DFT results

* Co2BaO4 (Imm2, #44): r²SCAN+U E_f -1.73 eV per atom
* NaInSn3 (P2/m): r2SCAN volume per atom 31.8 Å^3/atom
* La2TeO6 (P-3m1): PBE calculated minimum vertical gap between the valence and conduction bands 2.73 eV [measured: La2TeO6 (P212121): optical gap 4.3 eV (roughly, at an unstated temperature, from a diffuse-reflectance Tauc plot, on a powder)]
* CrLuB4 (Cmmm, #65), spin polarization neglected: r2SCAN shear modulus 220 GPa, E 498 GPa
* HfMgLi6O6 (R3, #146): an optimally tuned hybrid with spin-orbit coupling calculated electronic band gap 8.26 eV
* BiSr4NTe (I4mm, #107): r²SCAN+rVV10 E_f -1.34 eV per atom
* IrTeBr (P63mc): r²SCAN+D4 crystal density 8.51 g/cm^3, E_hull (compound itself excluded from the hull) 38 meV per atom
* TlGaSe2-type thallium indium sulfide: r2SCAN O2 mass uptake (step 1) 5.6 %
* RhPdS2I2 (C2/m, #12): HSE06 calculated electronic band gap 0.60 eV
* Lu4W3Mo3O24 (P21212): r2SCAN crystal density 4.68 g/cm^3, E_hull (compound itself excluded from the hull) 0 meV per atom, E_coh per atom 6.48 eV per atom
* CuHgTeBr (Pmma): r²SCAN+rVV10 E_f -0.28 eV per atom
* GdNi (Cmcm): r2SCAN net magnetization 3.72 Bohr magnetons per atom [measured: saturation moment per atom 3.7 μB (bulk magnetization)]